With PET-MAD-S 1.6 (machine-learned potential), we obtain for a sheet of WSSe (+1.6% biaxial strain in its plane) a lowest optical phonon at the zone centre (negative if imaginary) of 186.5 cm⁻¹. Calculations on Li4NCl (R-3m) (-1% biaxial strain in the (0001) plane) with GGA-PBEsol yield a lowest optical phonon at the zone centre (negative if imaginary) of 140.6 cm⁻¹ and a mean electronic relative permittivity of 4.121. Calculations on monoclinic ordered Sn0.2Ge0.8Se (Cm) with MACE-MPA-0 (machine-learned potential) yield a lowest optical phonon at the zone centre (negative if imaginary) of 44.34 cm⁻¹. With r²SCAN, we obtain for alpha-Ga2O3 (R-3c) (+1.2% biaxial strain in the (0001) plane) a lowest optical phonon at the zone centre (negative if imaginary) of 153.9 cm⁻¹, a mean electronic relative permittivity of 4.069, a long-wavelength refractive index (mean over directions) of 2.017 and a birefringence (extraordinary less ordinary index) of -0.045. Experiment gives Ga2O3 (R-3c) a refractive index of 2.01 (film, 269 nm, at 633 nm, spectroscopic ellipsometry). Experiment gives unstrained Ga2O3 (α, corundum, R-3c) an electronic permittivity of 3.69. With MACE-MPA-0 (machine-learned potential), we obtain for orthorhombic SnVS4 (Imma) a lowest optical phonon at the zone centre (negative if imaginary) of -60.62 cm⁻¹. With GGA-PBEsol, we obtain for trigonal AgKBr2 (P-3m1) (+0.75% biaxial strain in the (0001) plane) a lowest optical phonon at the zone centre (negative if imaginary) of 61.02 cm⁻¹, a mean electronic relative permittivity of 3.841, a long-wavelength refractive index (mean over directions) of 1.960 and a birefringence (extraordinary less ordinary index) of -0.106. Calculations on tetragonal FeMnTa2 (P4/mmm) with PET-OMat-S (machine-learned potential) yield a lowest optical phonon at the zone centre (negative if imaginary) of 93.06 cm⁻¹. With r²SCAN, we obtain for alpha-lithium aluminum oxide (-1.5% uniaxial strain along [0001]) a lowest optical phonon at the zone centre (negative if imaginary) of 275.7 cm⁻¹ and a mean electronic relative permittivity of 2.917. Calculations on orthorhombic Au3LaBa2O7 (Pmmm) with MACE-MPA-0 (machine-learned potential) yield a lowest optical phonon at the zone centre (negative if imaginary) of -176.0 cm⁻¹. With PET-OMAD-S (machine-learned potential), we obtain for orthorhombic V6BC3 (Amm2) a lowest optical phonon at the zone centre (negative if imaginary) of 237.2 cm⁻¹. Calculations on trigonal ZrHfS2Se2 (P-3m1) with PET-OMAD-S+D3(BJ) (machine-learned potential) yield a lowest optical phonon at the zone centre (negative if imaginary) of 35.27 cm⁻¹. Calculations on cubic Pd7Ti4Ge6 (Im-3m) with PET-OMat-S (machine-learned potential) yield a lowest optical phonon at the zone centre (negative if imaginary) of -75.17 cm⁻¹.